Simulation summary

Formula & Space group & System & Functional & Remark & Result & experiment \\
\hline
monoclinic CdHgZn₆Se₈ & Cm & - & GGA-PBEsol & - & orientationally averaged effective hole mass (harmonic average) 0.208 m_0 & - \\
InCl3 & C2/m & - & DD-r²SCANH & - & calculated E_gap 6.65 eV & - \\
(100) orthorhombic Au₂In surface & Cmc2₁ & d_slab = 4.4 Å & PET-OMAD-S (machine-learned potential) & doubtful: the cells may differ in a second way, such as a distortion that only some of them made, so their differences needn't come from the stated change & E_surf 0.82 J m⁻² & - \\
monoclinic MnZrS₃ & P2₁/m & - & GGA-PBEsol & - & magnetization M 0.96 Bohr magnetons per atom & - \\
monoclinic Ti₄CuSi₄ & C2/m & neutral Ti self-interstitial, periodic cell with 27 atoms & r²SCAN & - & near-Fermi-level density of states (DOS, window half-width ≈ 0.4 eV) 0.487 states/eV per atom & - \\
(100) tetragonal CaNi₂SiAs surface & I4mm & d_slab = 6.0 Å & PBEsol+DMFT & - & maximum PM-phase persistent d-shell moment 0.109 Bohr magnetons; max. instantaneous d moment 0.973 Bohr magnetons; quasiparticle mass renormalization 1.205 & - \\
monoclinic InGaAl₂P₂Sb₂ & Cm & - & r²SCAN & - & average volume per atom 25.8 A^3/atom & - \\
monoclinic BaCa₃Sn₂Sb₄ & C2 & - & DFT-LDA & doubtful: it includes the strain energy of another functional's geometry & ΔEf -0.79 eV/atom & - \\
ferropseudobrookite (FeTi₂O₅) & - & (001) surface, d_slab = 10.0 Å & r²SCAN & - & VBM depth below vacuum 3.95 eV & - \\
YTiAu6 & Pmm2 & neutral Au vacancy (site 2 of 4), 32-atom cell & GGA-PBEsol & - & near-Fermi-level density of states (DOS, window half-width ≈ 0.4 eV) 0.526 states/eV per atom & - \\
monoclinic Sc₃ZrO₆ & P2₁/m & - & MACE-MPA-0 (machine-learned potential) & - & ΔEf -3.51 eV/atom & - \\
monoclinic Ag₈Al₃ & C2/m & - & HSE03 & - & near-Fermi-level density of states (DOS, window half-width ≈ 0.4 eV) 0.237 states/eV per atom & - \\
trigonal GaAl₃PAs₃ & P3m1 & - & DD-RSH-CAM & - & calculated largest spacing between adjacent energy levels near the Fermi level 2.208 eV; calculated HOMO-LUMO gap 2.208 eV & - \\
(110) monoclinic Ni₃In₄ surface & C2/m & d_slab = 11.6 Å & r²SCAN & - & vacuum work function 4.20 eV & - \\
monoclinic Zr₂TiVS₈ & P2/m & - & r²SCAN+D3(BJ) & - & near-Fermi-level density of states (DOS, window half-width ≈ 0.4 eV) 0.261 states/eV per atom; spin polarization near the Fermi level 70.09 %; largest single-site spin moment (m_max) 1.244 Bohr magnetons & - \\
(110) tetragonal Nb₅Mo₄Ru surface & P4/mmm & d_slab = 4.5 Å & r²SCAN & - & vacuum work function 4.43 eV & - \\
monoclinic Pd₃Te₃Se & Cm & - & r²SCAN & - & isotropic aggregate VS 1.729 km s⁻¹; elastic Debye temperature θD 204.5 K & - \\
trigonal HfZrTaS₆ & P3m1 & - & r²SCAN & - & near-Fermi-level density of states (DOS, window half-width ≈ 0.4 eV) 0.263 states/eV per atom & - \\
triclinic Ta₃Nb₃B₈ & P-1 & - & r²SCAN & - & average volume per atom 10.4 A^3/atom & - \\
luzonite Cu₃AsS₄ & - & Bi substitutional on S, 1/16 substitution & r²SCAN & - & energy of substitution 1.74 eV & - \\
(10-10) trigonal GaAl₂N₃ surface & P31m & d_slab = 14.1 Å & GGA-PBEsol & - & calculated E_gap 2.69 eV & GaAl2N3 (alloy, P63mc): band gap 4.87 eV (film, optical transmittance and reflectance) \\
monoclinic PtTa₂S₆ & C2/m & two-dimensional (2D) nanosheet, 1-layer-thick film & rVV10 & - & cleavage energy 0.44 J m⁻² & - \\
hexagonal CePd₂Al₃ & P6/mmm & Si substitutional on Al, x_Si = 5.56% & GGA-PBEsol & doubtful & M_tot per cell 2.06 Bohr magnetons & - \\
PtCoGe & - & slab cut parallel to the (010) plane, approximately 9 Å thick, indexed in the ordered unit cell, with Ir on the outermost Co sites & HSE & - & calculated E_gap 0.00 eV & - \\
rhombohedral Sc₃CF₃ & R-3 & - & r²SCAN+D3(BJ)-ATM & - & ΔEf -2.74 eV/atom & - \\
(110) tetragonal Fe₄Al₃Si surface & P4/mmm & d_slab = 6.0 Å & GGA-PBEsol & - & E_surf 2.44 J m⁻² & - \\
(010) monoclinic RbO₂F₂ surface & C2/m & d_slab = 4.4 Å & GGA-PBEsol & - & average nearest-neighbor distance 1.789 angstrom; distance between the top and bottom atomic planes of the slab 2.059 angstrom; minimum distance between any two atoms 1.175 angstrom & - \\
Pd₈Al & - & slab cut parallel to the (001) plane, ≈8 Å thick, Al → Ga substitution at the outermost Al sites & HSE & - & calculated E_gap 0.00 eV & - \\
rhombohedral RbNbCl₆ & R-3m & - & DFT-LDA & - & calculated E_gap 2.03 eV & - \\
monoclinic Cu₂CdSnSeTe₃ & Cm & Co substitutional on Cu, 1/8 substitution & HSEsol & doubtful: the moment doesn't fit the electron count, so bands are partly filled on this k-mesh & calculated largest spacing between adjacent energy levels near the Fermi level 0.443 eV; calculated HOMO-LUMO gap 0.000 eV; M_tot per cell 2.999 Bohr magnetons; largest single-site spin moment (m_max) 2.431 Bohr magnetons & - \\
monoclinic PbCdSn₂S₄ & Pm & neutral S vacancy defect (next to 4 Pb and 2 Sn), relative to the pure elements, supercell of 32 atoms & HSE & doubtful: it includes the strain energy of another functional's geometry & energy of formation 1.96 eV & - \\
orthorhombic Ti₂Rh₅Si & Pbam & Ta substitutional on Ti, x_Ta = 25% & LAK & - & near-Fermi-level density of states (DOS, window half-width ≈ 0.4 eV) 0.318 states/eV per atom & - \\